DFT results

Within RPBE, Fe2LuO4 [R-3m] is found to have a longitudinal velocity of sound of 5.65 km s⁻¹, a transverse sound velocity of 2.84 km s⁻¹ and a Debye temperature of 407 K.
As measured, PtSb2 (Pa-3) has a Debye temperature of 330 K (pyrite, single crystal, 0 K, calorimetric, approximate). pyrite-type platinum diantimonide [Pa-3] was studied in DFT-PBE, where its longitudinal velocity of sound equals 4.16 km s⁻¹, its transverse sound velocity equals 2.33 km s⁻¹ and its Debye temperature equals 267 K.
Measurements on In4Se3 (Pnnm) find a longitudinal speed of sound of 3.15 km/s (polycrystal, ultrasonic measurement), a transverse speed of sound of 1.81 km/s (polycrystal, ultrasonic measurement) and a Debye temperature of 198 K (from elastic constants, ultrasonic pulse-echo). tetraindium triselenide [Pnnm] was studied in BEEF-vdW, where its longitudinal velocity of sound equals 2.73 km s⁻¹, its transverse sound velocity equals 1.58 km s⁻¹ and its Debye temperature equals 165 K.
lithium yttrium tetrafluoride [I41/a] was studied in revPBE, where its longitudinal velocity of sound equals 5.47 km s⁻¹, its transverse sound velocity equals 2.89 km s⁻¹ and its Debye temperature equals 409 K.